Task: estimate the DFT-LDA result for a sheet of HfSn2S6.
Answer: calculated band gap 0.9 eV

In the lab, RuScSr2O6 (P21/c) shows an ordered moment of 1.97 μB (for Ru, 3 K, neutron powder diffraction).
Task: estimate the DFT (r2SCAN) result for monoclinic RuScSr2O6 (space group C2/m, no. 12).
Answer: largest spin moment on one atom 2.041 μB

Task: estimate the hybrid DFT (HSE06) result for tetragonal ZnMn6GeN2 (space group P4/mmm, no. 123).
Answer: net magnetic moment 0.8 μB per atom

Task: estimate the DFT (r2SCAN) result for tetragonal Pd3Fe4 (space group I4/mmm, no. 139).
Answer: net magnetic moment 1.9 μB per atom

Task: estimate the DFT (PBEsol) result for monoclinic Fe4ZrSrGe4 (space group C2/m, no. 12).
Answer: volume 16 Å³ per atom

Q: What does DFT (r2SCAN) give for Rb2TaBr6 (space group Fm-3m)?
A: The density of states within about 0.2 eV of the Fermi level is 1.041 states/eV per atom.

Task: estimate the DFT (PBEsol) result for rhombohedral GeSb2Te4 (space group R-3m, no. 166) (biaxial ε_∥ = +4.5%, (0001) plane).
Answer: volume 29 Å³ per atom

Task: estimate the BEEF-vdW result for CrCo2NiN (space group P4/mmm).
Answer: density of states within about 0.2 eV of the Fermi level 0.960 states/eV per atom, spin polarisation near the Fermi level -15.32 % and largest spin moment on one atom 1.791 μB

Task: estimate the DFT (PBEsol) result for tetragonal Co3CrV4 (space group P4/mmm, no. 123) ((001) in-plane biaxial strain of +2%, no out-of-plane cell relaxation) (remark: doubtful).
Answer: energy relative to the unstrained cell 13.90 meV/atom

Task: estimate the DFT (PBEsol) result for hexagonal Nb3V3Ge2Si (space group P-62m, no. 189).
Answer: net magnetic moment 0.3 μB per atom

Q: What does SG4 give for rhombohedral Sn6PdCu (space group R-3, no. 148)?
A: The formation energy is -0.2 eV per atom.

Task: estimate the DFT (r2SCAN) result for Cd6Zn (space group R-3).
Answer: lowest optical phonon at the zone centre (negative if imaginary) 21.48 cm⁻¹